Computed values

Li5FeN2 (P6/mmm) by r2SCAN meta-GGA -> volume 11.0 Å³ per atom
KLaGeSe4 (#4) by DFT (PBE) -> volume 32.3 Å³ per atom
Ti2OsPt (I4/mmm) by DFT (PBE) -> volume 15.3 Å³ per atom
Y4Cu3O4Se4 (#111) by DFT (PBE) -> volume 17.5 Å³ per atom
Al2TiVO6 (#148) by r2SCAN meta-GGA -> volume 9.4 Å³ per atom
NaLu2PS2 (#166) by r2SCAN+rVV10 -> volume 21.5 Å³ per atom
Sr2AgSb (#225) by r2SCAN+rVV10 -> volume 30.6 Å³ per atom
PuHf2O6 (#14) by r2SCAN meta-GGA -> volume 12.2 Å³ per atom
Bi2ZnTiO6 (bismuth zinc titanate) (#38) by HSE06+D3 -> volume 13.1 Å³ per atom
LiBa3Pd (#194) by r2SCAN+rVV10 -> volume 46.1 Å³ per atom
BeWO4 (beryllium tungstate) (#152) by r2SCAN meta-GGA -> volume 14.6 Å³ per atom
CoFeF6 (#14) by r2SCAN+U -> volume 12.7 Å³ per atom
LiSnF3 (R3m) by rev-vdW-DF2 -> volume 13.5 Å³ per atom
AuV2S4 (#44) by r2SCAN meta-GGA -> volume 19.4 Å³ per atom
K2NiP2 (#63) by DFT (PBE) -> volume 25.1 Å³ per atom; vs measured: volume = 24.76 Å³/atom (diffraction)
BaRhO3 (barium rhodate) (#194) by DFT (PBE) -> volume 14.7 Å³ per atom
RbBa2Nb3O10 (#63) by r2SCAN meta-GGA -> volume 14.5 Å³ per atom
K2Be5H12 (P1) by r2SCAN meta-GGA -> volume 10.8 Å³ per atom
Eu4As2O (#139) by r2SCAN meta-GGA -> volume 25.6 Å³ per atom; vs measured: volume = 26.57 Å³/atom (diffraction)
HSBr (P21) by r2SCAN+D4 -> volume 20.6 Å³ per atom
Ag2SnGeSe4 (#23) by r2SCAN+rVV10 -> volume 24.5 Å³ per atom
TlCl3 (thallium(III) chloride) (#43) by r2SCAN meta-GGA -> volume 30.2 Å³ per atom
C3H4OSe (#2) by r2SCAN+rVV10 -> volume 11.9 Å³ per atom
RbCoO2 (#122) by r2SCAN+U -> volume 16.8 Å³ per atom
Cs2AuBi (#63) by r2SCAN meta-GGA -> volume 44.6 Å³ per atom
Th3NiPt2Al3 (#189) by r2SCAN meta-GGA -> volume 20.9 Å³ per atom
BiAsO3 (#11) by r2SCAN meta-GGA -> volume 14.5 Å³ per atom
Sc4Ga13 (#65) by r2SCAN meta-GGA -> volume 17.5 Å³ per atom
K2NiSb2 (#63) by DFT (PBE) -> volume 32.2 Å³ per atom
Yb3CdIn2 (#164) by r2SCAN meta-GGA -> volume 26.7 Å³ per atom
UZrPN2 (#156) by r2SCAN meta-GGA -> volume 15.5 Å³ per atom
Li3AgS2 (Ibam) by DFT (PBE) -> volume 17.5 Å³ per atom